| Crystal | Space group | System | Functional | Remark | Result | expt. |
|---|---|---|---|---|---|---|
| YAlO3 | R32 | -1% biaxial strain in the (0001) plane | HSE06@PBE | - | computed band gap 6.19 eV | - |
| rock-salt PbS | - | - | GGA-PBE | - | volume 27.1 Å³ per atom | volume 26.06 Å³/atom (250 K, diffraction) |
| tetragonal rutile VO2 | - | - | GGA-PBE | - | density 4.602 g/cm³; mean distance to the nearest neighbour 1.925 Å; lattice constant a 4.588 Å; lattice constant c 2.843 Å; shortest distance from V to another atom 1.925 Å | density 4.65 g/cm³ (C4 (rutile type)), a = 4.54 Å (rutile, X-ray diffraction) |
| Li3NbS4 | P-43m | (001) in-plane biaxial strain of +1.5% | GGA-PBEsol | - | energy relative to the unstrained cell 0.886 meV/atom; mean in-plane stress, positive in tension 0.462 GPa | - |
| orthorhombic NiGe | Pnma | (001) in-plane biaxial strain of -1% | GGA-PBEsol | - | volume 13.0 Å³ per atom | unstrained NiGe (Pnma): volume 13.40 Å³/atom (diffraction) |
| Co3PdB2 | Fmm2 | AFM, alternating (100) planes | RPBE | - | net moment 0.00 μB per atom | - |
| NbWS2Se2 | P-6m2 | biaxially strained by +2% in the (0001) plane, cell otherwise fixed | PBE+D3(BJ) | - | density of states within about 0.2 eV of the Fermi level 0.515 states/eV per atom; energy relative to the unstrained cell 10.80 meV/atom; mean in-plane stress, positive in tension 4.490 GPa | - |
| Ga6Se7 | P21/m | at 4 GPa | PBEsol0 | doubtful | computed band gap 0.91 eV | - |
| HgCdSeTe | R3m | - | GGA-PBE | - | density 6.470 g/cm³; mean distance to the nearest neighbour 2.751 Å; lattice constant a 4.554 Å; lattice constant c 22.28 Å; mean distance from the Cd site to its 4 nearest neighbours 2.775 Å | - |
| K2PtC2 | P-3m1 | +4.5% biaxial strain in the (11-20) plane | optB88-vdW | without LO-TO splitting | top optical phonon 1701 cm⁻¹ | unstrained K2PtC2 (P-3m1): highest zone-centre phonon 1840 cm⁻¹ (powder, Raman) |
| ordered Ta0.5Nb0.5N | P-6m2 | biaxially strained by -3.6% in the (0001) plane, cell otherwise fixed | MACE-MPA-0 (machine-learned potential) | - | energy relative to the unstrained cell 90.33 meV/atom; mean in-plane stress, positive in tension -39.96 GPa | - |
| TiSiN2O | Cc | - | rev-vdW-DF2 | doubtful: it includes the strain energy of another functional's geometry | energy of formation -1.79 eV per atom | - |
| CuSnO2 | P4mm | +1.5% axial strain in the [100] direction | PBE+D3(BJ) | - | lattice constant c 4.004 Å; density 5.913 g/cm³; mean distance to the nearest neighbour 2.035 Å; shortest distance from Sn to its first shell of neighbours 2.256 Å; longest distance from Sn to its first shell of neighbours 2.272 Å; mean transverse strain -0.771 % | - |
| MgTiS3 | P4mm | - | r²SCAN+D3(BJ) | - | density 2.287 g/cm³; mean distance to the nearest neighbour 2.316 Å; lattice constant a 4.687 Å; lattice constant c 5.565 Å; mean distance from the S site to its first shell of neighbours 2.421 Å | - |
| Ag2SeBr6 | Fm-3m | - | r²SCAN | - | density 5.031 g/cm³; mean distance to the nearest neighbour 2.769 Å; lattice constant a 10.07 Å; mean distance from the Ag site to its 12 nearest neighbours 3.561 Å | - |
| CuBiH4 | Cmmm | at 1 GPa | r²SCAN+D3(BJ)-ATM | - | volume 10.9 Å³ per atom | - |
| Ga2NAs | P-4m2 | +2.25% shear strain between [100] and [001] | GGA-PBEsol | - | lowest optical phonon at the zone centre (negative if imaginary) 100.6 cm⁻¹ | - |
| NiPt | P-6m2 | - | r²SCAN | - | density of states within about 0.2 eV of the Fermi level 1.142 states/eV per atom; spin polarisation near the Fermi level -70.64 %; largest spin moment on one atom 0.914 μB | Ni0.5Pt0.5 (alloy, Fm-3m): ordered moment 0.28 μB (for Ni, magnetic diffuse neutron scattering) |
| ordered Ga0.5Al0.5As | P3m1 | - | LAK | - | mean electron mass 0.11 electron masses | - |
| CrTiNbN3 | P-3m1 | - | WC | doubtful: it includes the strain energy of another functional's geometry | energy of formation -1.43 eV per atom | - |
| CsNbO3 | Amm2 | - | HSE | - | computed band gap 5.12 eV | - |
| 3R-MoSSe | - | - | r²SCAN+D3(BJ) | - | volume 19.0 Å³ per atom | - |
| Sr2PtTeO6 | I4/m | - | GGA-PBE | - | lattice constant a 5.760 Å; lattice constant c 8.371 Å; density 7.103 g/cm³; mean distance to the nearest neighbour 2.186 Å; shortest distance from Sr to its first shell of neighbours 2.624 Å; longest distance from Sr to its first shell of neighbours 2.880 Å | - |
| PbGePAs | R3m | - | LDA | - | energy of formation 0.16 eV per atom | - |
| CdCl2 | - | two-dimensional structure, in-plane ε_xx = ε_yy = -0.8% | SevenNet-0 (machine-learned potential) | - | lowest optical phonon at the zone centre (negative if imaginary) 108.3 cm⁻¹ | - |
| Sr2SnZrO6 | P4/mmm | at 12 GPa | HSEsol | - | computed band gap 6.14 eV | - |
| K2S | Fm-3m | - | GW (G0W0@PBEsol) | - | computed band gap 3.90 eV | - |
| Li3Au | Fm-3m | - | GGA-PBEsol | doubtful | volume 15.0 Å³ per atom | volume 15.64 Å³/atom (diffraction) |
| ordered WSe1.75S0.25 | Cm | - | PBE0@PBE | - | computed smallest direct gap 2.340 eV | - |
| GeGaSbTe4 | - | sheet | r²SCAN | doubtful | work function 4.45 eV | - |
| LaVS4 | P2/m | cell parameters taken from LaVSe4 | HSE | - | largest spin moment on one atom 1.733 μB | - |
| ZrSnSe4 | - | sheet | LDA | - | energy of formation -0.73 eV per atom | - |